1. indium gallium aluminum nitride InGa3Al2N6 [Cm]: GGA-PBEsol (remark: doubtful) directionally averaged hole effective mass (harmonic mean) 0.594 m0
2. ordered InP0.2As0.8 [R3m]: GGA-PBEsol heat of formation -0.19 eV per atom
3. tungsten molybdenum vanadium sulfide W2MoVS8 [Pmm2], +2% [001] uniaxial strain, lateral dimensions fixed: GFN1-xTB (tight binding) density of states within about 0.4 eV of the Fermi energy 0.446 states/eV per atom, strain-induced change in total energy 3.202 meV atom⁻¹, uniaxial stress σ (positive in tension) 2.956 GPa
4. Be2NiZnAl2 [Pm], at 12 GPa: r²SCAN density of states within about 0.4 eV of the Fermi energy 0.282 states/eV per atom
5. calcium bismuth vanadium oxide CaBi2V2O9 [Aea2]: PBE+U maximum spin magnetic moment on a single atom 0.000 μ_B
6. In4Ga4S3Se5 [P3m1]: PBE+D3(BJ) electron effective mass m* 0.12 m0
7. CsPbBr2Cl [P4/mmm], -0.8% (100) biaxial strain: r²SCAN directionally averaged hole effective mass (harmonic mean) 0.181 m0, strain-induced change in total energy 1.140 meV atom⁻¹, direction-averaged in-plane stress σ_ip (positive for tension) -0.497 GPa
8. AlVO4 [I41/a]: r²SCAN directionally averaged hole effective mass (harmonic mean) 1.540 m0
9. Mn6SnGeC2 [P4/mmm]: SCAN density of states within about 0.2 eV of the Fermi energy 0.826 states/eV per atom, DOS spin polarization near E_F -26.76 %, maximum spin magnetic moment on a single atom 2.690 μ_B
10. Nb2CPb [P63/mmc]: r²SCAN density of states within about 0.2 eV of the Fermi energy 0.429 states/eV per atom
11. AlTaO4 (aluminum tantalate) [I-4m2], -1% (001) biaxial strain: GGA-PBE a-axis lattice constant 3.800 Å, c-axis length 9.697 Å, density ρ 6.449 g/cm^3, mean nearest-neighbor separation 1.947 Å, minimum distance from O to its nearest neighbors 1.943 Å, distance from oxygen to the furthest atom in its first coordination sphere 2.017 Å; vs measured: unstrained AlTaO4 (alumotantite, Pbcn): density 7.47 g/cm³
12. barium titanium iridium silicide BaTiIr6Si4 [P6/mmm]: GGA-PBEsol heat of formation -0.52 eV per atom
13. hawleyite (cadmium sulfide): GGA-PBE mean atomic volume 26.0 Å3/atom; vs measured: volume 24.81 Å³/atom (diffraction)
14. CuSc [Cmcm]: GGA-PBEsol density ρ 5.271 g/cm^3, mean nearest-neighbor separation 2.648 Å, a-axis lattice constant 3.236 Å, b 9.876 Å, c-axis length 4.278 Å, mean distance d_avg of the 13 nearest atoms from the Sc site 3.028 Å
15. AgPd2AuSn2 [P3m1]: GGA-PBEsol mean atomic volume 17.6 Å3/atom
16. zinc blende Si0.5Ge0.5 [F-43m], +1.6% (001) biaxial strain: GLLB-SC calculated bandgap 0.56 eV; vs measured: Si0.5Ge0.5 (alloy, amorphous): optical gap 1.43 eV (film, hydrogenated a-Si,Ge:H, about 50 at.% Ge, magnetron sputtered, Tauc plot)
17. ordered InP0.5As0.5 [Pmn21]: LDA mean atomic volume 25.8 Å3/atom
18. HgZnSTe [R3m], under 4 GPa: GGA-PBE lowest zone-centre optic mode frequency (negative when imaginary) 27.62 cm⁻¹
19. ordered MoS0.5Se1.5 [Pmn21], -2.4% (001) biaxial strain: MACE-MPA-0+D3(BJ) (machine-learned potential) strain-induced change in total energy 18.26 meV atom⁻¹, direction-averaged in-plane stress σ_ip (positive for tension) -6.428 GPa
20. InBSb2 [R3m], under 1.5 GPa: PET-OMAD-S (machine-learned potential) mean atomic volume 24.5 Å3/atom
21. GeSe (germanium selenide) [Cmcm]: rev-vdW-DF2 density ρ 5.481 g/cm^3, mean nearest-neighbor separation 2.531 Å, a-axis lattice constant 4.020 Å, b 11.28 Å, c-axis length 4.051 Å, mean distance d_avg of the 5 nearest atoms from the Ge site 2.789 Å; vs measured: GeSe (orthorhombic, Pnma): density 5.6 g/cm³ (298 K)
22. Li6CoCl8 [Fm-3m], -3.6% biaxial strain in the (001) plane: GGA-PBE density ρ 2.426 g/cm^3, mean nearest-neighbor separation 2.459 Å, minimum distance from Li to its nearest neighbors 2.480 Å, distance from lithium to the furthest atom in its first coordination sphere 2.672 Å, relative change in the (001) interplanar spacing 3.804 %
23. Cd6S3Se2Te [Cm]: GGA-PBE (remark: doubtful: it includes the strain energy of another functional's geometry) heat of formation -0.63 eV per atom
24. orthorhombic nickel monosilicide [Pnma], under 12 GPa: r²SCAN distance from silicon to the furthest atom in its first coordination sphere 2.595 Å, dilatation ΔV/V -5.756 %
25. PbO [P63/mmc]: PBE+D3(BJ) heat of formation -0.91 eV per atom; vs measured: PbO (phase not stated): formation enthalpy -219 kJ/mol (298 K)
26. WN (tungsten mononitride) [P63/mmc]: GGA-PBE (remark: doubtful: it includes the strain energy of another functional's geometry) energy difference ΔE with respect to the wurtzite phase 241.4 meV atom⁻¹
27. potassium indium selenide KInSe2 [P-4m2]: WC heat of formation -0.77 eV per atom
28. GaTe, sheet, +6% biaxial strain in its plane: r²SCAN IP 5.45 eV
29. ordered Si0.5Sn0.5 [P63mc]: HSE calculated min. direct gap 0.965 eV
30. WC-type molybdenum phosphide: r2SCAN+SOC mean atomic volume 14.4 Å3/atom; vs measured: volume 14.35 Å³/atom (diffraction)
31. lead magnesium tin telluride Pb4MgSnTe6 [P-3m1]: GGA-PBE density ρ 7.168 g/cm^3, mean nearest-neighbor separation 3.198 Å, a-axis lattice constant 4.554 Å, c-axis length 22.41 Å, mean distance d_avg of the 6 nearest atoms from the Mg site 3.067 Å
32. nickel cobalt indium antimonide Ni2CoInSb [P3m1]: WC density of states within about 0.2 eV of the Fermi energy 0.808 states/eV per atom